HSE run on AgTaB₂O₆ (No. 148) finished: formation energy per atom = -2.3 eV per atom
r²SCAN+U run on CuCrO2 (R-3m) finished: calculated E_g (direct) = 2.24 eV [measured: smallest direct gap 3.24 eV (powder, 295 K, diffuse reflectance)]
r²SCAN run on monoclinic ReO2 (P21/c) finished: magnetization M = 0.0 μB/atom
r²SCAN run on AuPtPd₄Eu₂ (No. 123) finished: atomic volume = 18 Å³ per atom
r²SCAN run on CoMnBaP₂ (No. 129) finished: maximum local magnetic moment = 3.59 Bohr magnetons, μ_0M_s = 0.00 T, Fermi-level spin polarization magnitude = 0.0 %, energy of the lowest non-ferromagnetic order relative to the ferromagnetic state = -255 meV per magnetic atom
r²SCAN fit to orders, Monte Carlo run on CoF3 (C2/c), transition: Néel finished: antiferromagnetic ordering temperature T_N by total-energy mapping = 426 K [measured: CoF3 (perovskite): Néel temperature 460 K]
diffusion Monte Carlo on cohesion (with LDA's fixed nodes) run on Al3BC (P63/mmc) finished: DMC cohesive energy = 5.00 eV per atom
G0W0 from r²SCAN run on Pt₃Na₆H₁₀ (No. 69), start: r²SCAN finished: lowest direct r2SCAN+G0W0 bandgap = 1.71 eV, smallest vertical gap minus band gap by single-shot GW on r2SCAN orbitals = 0.00 eV
HSE run on MoCuKS₄ (No. 82) finished: calculated E_g (direct) = 2.46 eV
r²SCAN run on potassium trifluoroargentate(II) (No. 62) finished: calculated band gap = 0.0 eV
r²SCAN run on BiZr₂Te (No. 187) finished: formation energy per atom = -0.7 eV per atom
r²SCAN run on Li2DyPb (Fm-3m) finished: atomic volume = 20 Å³ per atom
r²SCAN run on BC2N (R3m) finished: calculated E_g (direct) = 6.31 eV
r²SCAN run on Lu6VSb2 (P-6) finished: atomic volume = 26 Å³ per atom
GGA-PBE run on monoclinic bismuth(III) oxide finished: atomic volume = 17 Å³ per atom [measured: volume 16.51 Å³/atom (diffraction)]
r²SCAN+rVV10 run on V₂CsOSe₂ (No. 123) finished: maximum local magnetic moment = 1.63 Bohr magnetons, μ_0M_s = 0.00 T, Fermi-level spin polarization magnitude = 0.0 %, energy of the lowest non-ferromagnetic order relative to the ferromagnetic state = -211 meV per magnetic atom